Calculated properties

Calculations on Ni12GeSb3 (P4/mmm, no. 123) with r2SCAN yield a bulk modulus B of 194 GPa.
With r2SCAN, we obtain for Sr3LaH9 (Pm-3m, no. 221) an average volume per atom of 15.1 Å³/atom.
Calculations on VSi2O6 (P-1) with r2SCAN yield a formation energy of -2.83 eV per atom.
Calculations on rhombohedral lanthanum oxyfluoride with HSE06 yield an average volume per atom of 15.9 Å³/atom. Measurements on it find a volume of 15.96 Å³/atom (diffraction).
Calculations on the (011) surface of Ba3PO2N2H (Pnma) with HSE06, as a correction to r2SCAN (remark: about 0.4 eV less on a face of like energy) yield a HSE06 electron affinity of -0.51 eV and a HSE06 ionisation potential (IP) for the lowest-energy facet of 3.02 eV.
Calculations on CaAl2GeO6 (P-1, no. 2) with HSE06 yield a calculated smallest direct gap of 5.93 eV and a calculated band gap in the presence of spin-orbit coupling of 5.70 eV.
With r2SCAN+rVV10, we obtain for thorium ditelluride (ThTe2) (Pnma, no. 62) a magnetic moment of 0.00 μ_B/atom.
With PBEsol, we obtain for Mg3MnBe2Al3 (P-62m, no. 189) a modulus of elasticity in shear of 31 GPa and a Young's modulus of 81 GPa.
With HSE06, we obtain for Sr15Ag4O24 (P2, no. 3) a calculated band-gap energy of 1.45 eV.
With r2SCAN, we obtain for NaY7Ag2Si6As4 (R3m) a calculated band-gap energy of 0.00 eV.
With r2SCAN+U, we obtain for CaNiO3 (Pnma, no. 62) an average volume per atom of 11.0 Å³/atom.
Calculations on PtScO2 (R-3m, no. 166) with r2SCAN yield a density ρ of 8.78 g/cc, an E_hull (compound itself excluded from the hull) of 175 meV per atom, an E_coh per atom of 6.22 eV per atom and a Fermi-level density of states of 0.11 per eV per atom.
With HSE06, we obtain for ordered Mg0.25Cd0.5Zn0.25Te (I-42m, no. 121) a calculated smallest direct gap of 2.14 eV.
With HSE06, we obtain for KBa3InAs2Te2 (P2/m, no. 10) a calculated smallest direct gap of 1.56 eV and a calculated band gap in the presence of spin-orbit coupling of 1.49 eV.
Calculations on KAg2SbS4 (I222) with r2SCAN+rVV10 yield a calculated smallest direct gap of 0.92 eV.
With r2SCAN, we obtain for the (1-10) surface of Bi11PtTa3MoO28 (P1) (remark: perhaps lowered by a distortion) a surface energy of 0.70 J m⁻².
With an optimally tuned hybrid (PBE-based, with a spin-orbit correction), we obtain for La3SbTe3 (P213, no. 198) a calculated smallest vertical gap minus fundamental gap at the optimally tuned hybrid level of 0.09 eV.
Calculations on KLa7Pt2Rh2Te6 (P-3m1) with r2SCAN+rVV10 yield a modulus of elasticity in shear of 22 GPa and a Young's modulus of 58 GPa.
With the study of doping limits (r2SCAN, against HSE06's band edges), we obtain for ordered CuInSe1.5S0.5 (C2, no. 5) a depth of the n-type pinning level below the bottom of the conduction band of -0.23 eV, a p-type doping limit relative to the valence band maximum of -0.15 eV and a min(n-type doping limit below CBM, p-type doping limit above VBM) of -0.23 eV.
With r2SCAN, we obtain for Ni2RhCu (P4/mmm, no. 123) an average volume per atom of 11.7 Å³/atom.
With r2SCAN+rVV10, we obtain for the ordered Ba1.5Sr0.5C3(110) surface (Pm, no. 6) a surface energy of 0.62 J m⁻².
Calculations on RbK6Mo3O13 (P-1, no. 2) with r2SCAN+U yield a bulk modulus B of 24 GPa.
With r2SCAN, we obtain for Nd2GaIrO6 (P21/c, no. 14) a formation energy of -2.56 eV per atom.
With r2SCAN, we obtain for Ba3CeIr2O9 (P63/mmc) a bulk modulus B of 138 GPa.
Calculations on Fe9Si12B3O40NH8 (P1, no. 1) with r2SCAN+U+rVV10 yield a layer exfoliation energy of 5.6 meV/Å^2.
Calculations on the TlIn2F7(110) surface (Cmmm, no. 65) (another cut) with r2SCAN+rVV10 (remark: may be polar) yield a surface energy of 1.15 J m⁻².
Calculations on Be2GaPN4 (I-42m, no. 121) with HSE06 yield a minimum direct CB1–CB2 splitting near the CBM (HSE06, up to 5 eV) of 1.67 eV.
Calculations on Pb19SnO20 (P4, no. 75) with HSE06 yield a calculated band-gap energy of 1.97 eV.
Calculations on ordered Hg0.75Zn0.25S (Cmcm, no. 63) with HSE06 yield a calculated band-gap energy of 1.12 eV.
Calculations on argyrodite (Ag8GeS6) with HSE06 yield a magnetic moment of 0.00 μ_B/atom.
With G0W0 from r2SCAN, we obtain for NaBa6Nb(BO3)6 (R-3, no. 148) a one-shot GW band gap of 5.44 eV.
Calculations on the ordered CoGa0.5Al0.5(211) surface (Fm-3m, no. 225) with r2SCAN yield a surface energy of 2.31 J m⁻².